First-principles data

Formula, Symmetry, System, Method, Remark, Result, observed
Mn₃CoNi₄, P4/mmm, -3% isotropic strain within the (001) plane, MEAM (force field), -, mean atomic volume 11.2 Å³/atom, -
MgNiC2, P4/nmm, -, PET-OMat-S (machine-learned potential), -, lowest Γ-point phonon frequency excluding acoustic modes (imaginary reported as negative) 81.24 cm-1, -
SrSb₄O₆Br₂, I4/mmm, +0.75% isotropic strain within the (001) plane, r2SCAN+D3(BJ)-ATM, -, mean atomic volume 18.0 Å³/atom, -
wurtzite-kesterite Cu₂ZnSiS₄, -, -4.5% isotropic strain within the (001) plane, GW (G₀W₀@r2SCAN), -, calculated smallest direct gap 2.565 eV, "unstrained Cu2ZnSiS4 (wurtz-stannite, Pmn21): smallest direct gap = 3.32 eV (300 K)"
ZnIrF₆, R3̄, -, HSE06, -, formation enthalpy -1.94 eV/atom, -
C₃H₉ClGe, P2₁/m, pressure: 4 GPa, rVV10, -, calculated smallest direct gap 5.176 eV, -
C₁₄H₁₀N₂, P2₁/c, pressure: 0.5 GPa, HSE06+D3(BJ), -, mean atomic volume 8.8 Å³/atom, "C14H10N2 (P21/c) at ambient pressure: volume = 9.51 Å³/atom (296 K, diffraction)"
Cr₃C₂, Cmcm, +1.2% uniaxial strain parallel to [010], r²SCAN, -, density of states within about 0.2 eV of the Fermi energy 0.675 states/eV per atom; total energy per atom referenced to zero strain 1.576 meV atom⁻¹; longitudinal stress in uniaxial tension (+) or compression (−) 4.894 GPa, -
C₅H₁₁NO₂, P2₁/c, pressure: 4 GPa, r2SCAN+D3(BJ)-ATM, doubtful, electron effective mass m* 3.45 mₑ, -
Sn₃SiC, Ima2, -, LDA, doubtful, density of states within about 0.2 eV of the Fermi energy 0.299 states/eV per atom, -
Bi₃SbS₃, P2₁/m, +1% isotropic strain within the (100) plane, LDA, -, electron effective mass m* 0.15 mₑ, -
FeCo₂Ni₉, P4/mmm, pressure: 4 GPa, MS-B86bl, -, magnetization M 1.11 μB per atom, -
C₆H₄BBrO₂, C2/c, -0.75% isotropic strain within the (001) plane, HSE06+D3, -, calculated E_gap 4.78 eV, -
MnBO₃, R3̄c, -, r²SCAN, -, mean atomic volume 9.0 Å³/atom, -
Ta₂MnCuPt₁₂, I4/mmm, -1% isotropic strain within the (001) plane, r²SCAN, -, calculated E_gap 0.00 eV, -
Hf₂ZrCr₃N₆, P6̄2m, lattice parameters set to Hf₂ZrMo₃N₆ values, TPSS, "doubtful: the average over energy may be far from the value at the Fermi level itself, and can even change the other way", density of states within about 0.4 eV of the Fermi energy 0.757 states/eV per atom, -
CuAg7, Fm-3m, -, MACE-MPA-0 (machine-learned potential), -, mean atomic volume 17.4 Å³/atom, -
Eu₂H₃I, P3̄m1, -, r²SCAN, without LO-TO splitting, top zone-centre optical mode 995 cm-1, -
Hf₂ZrSnS₈, P1, -, GW (G₀W₀@r2SCAN), -, calculated smallest direct gap 1.795 eV, -
WSSe, P3m1, "+1.5% biaxial strain in (0001), no Poisson relaxation", HSE06+D3, -, mean nearest-neighbor separation 2.458 Å; minimum first-shell distance around S 2.409 Å; largest S–ligand distance in the first coordination shell 2.416 Å, -
ZrTi₄Te₁₀, P3̄m1, -, r2SCAN+D3(BJ), -, bulk modulus 32 GPa, -
WZrSe₃Te, P3̄m1, -, rev-vdW-DF2, -, density of states within about 0.4 eV of the Fermi energy 0.262 states/eV per atom, -
CeNiAlSn₃, Cmcm, -, MS1, -, density of states within about 0.4 eV of the Fermi energy 1.013 states/eV per atom, -
Y₂TiAg₆, P6/mmm, -, MACE-MPA-0 (machine-learned potential), -, second-order elastic constant C44 24.28 GPa; Voigt-Reuss-Hill Poisson ratio ν_VRH 0.329; isotropic aggregate V_P 3.805 km s⁻¹; S-wave velocity of the polycrystalline material 1.921 km s⁻¹; Debye temperature from elastic constants 232.4 K, -